crystal, space group, system, measured, functional, remark, result
Nb2AlN, P63/mmc, -1.2% biaxial strain in the (10-10) plane, -, GGA-PBEsol, -, volume per atom 13.5 Å^3/atom
HfZrO4, P-4m2, -, -, rev-vdW-DF2, -, electron effective mass m* 0.88 m₀
Sr₂ZrTiO₆, C2/m, -, -, DSH, -, calculated E_gap 5.37 eV
Y3SiN, Pm-3m, on the lattice of Y3GeN, -, r²SCAN, -, calculated E_gap 0.00 eV
Hf₄TiV, Amm2, -, -, r²SCAN+rVV10, -, net spin moment 0.51 μB per atom
BaPbTa₂O₆, P4/mmm, -, -, MACE-MPA-0 (machine-learned potential), without LO-TO splitting, highest-frequency Γ mode without LO–TO splitting 498 cm^-1
Au₃Cu₇, C2/m, -, -, EAM (force field), -, G_Hill 23.60 GPa; VRH-averaged elastic modulus E 66.07 GPa; Poisson's ratio (Voigt–Reuss–Hill average) 0.400; longitudinal wave speed cL in a polycrystal 3.331 km s⁻¹; aggregate shear-wave velocity VS 1.360 km s⁻¹; θD from the mean sound velocity 192.6 K
K₂NbRuO₆, Fm3̄m, -, -, r²SCAN-L, -, calculated E_gap 0.00 eV
α-CF₄, C2/c, "ε_biax = +1.5% in the (001) plane, all other strains zero", -, evGW0@r²SCAN, -, calculated min. direct gap 15.20 eV
HfCu₆Sb, P4/mmm, -, -, GGA-PBEsol, -, volume per atom 14.0 Å^3/atom
Pb4SSe2Te, F222, -, -, PET-OMAD-S (machine-learned potential), -, heat of formation -0.46 eV atom⁻¹
AlB2-type TaB2, P6/mmm, -, volume = 8.93 Å³/atom (diffraction), MACE-MPA-0 (machine-learned potential), -, volume per atom 9.2 Å^3/atom